Computed values

Crystal & Symmetry & Functional & Remark & Result & measured \\
\hline
BaZnP2O7 & P-1 & r2SCAN0 & of the electrons alone, at long wavelengths & refractive index 1.64; birefringence 0.0410 & - \\
B11 TiAu & P4/nmm & revPBE+D3 & - & lattice constant a 3.277 Å; lattice constant c 5.996 Å & a = 3.335, c = 6.028 Å \\
Ge & - & HSEsol & - & bulk modulus 78 GPa & bulk modulus = 77 GPa (experimental reference value) \\
orthorhombic SrZrO$_{3}$ & Pnma & HSE06+D3 & - & calculated least direct gap 5.45 eV & - \\
Cs$_{2}$PdSe$_{8}$ & I4$_{1}$/acd & optB88-vdW & - & formation energy -0.51 eV per atom & - \\
MnGeO3 & Pbca & PBE0 & - & Debye temperature 438 K & Debye temperature = 230 K (orthopyroxene (enstatite type), calorimetric, from heat capacity between 15.6 and 29 K) \\
B2 ScRh & Pm-3m & LAK & - & lattice constant a 3.255 Å & a = 3.204 Å (diffraction) \\
SrAuSi3 & I4mm & DFT (LDA) & - & formation energy -0.48 eV per atom & - \\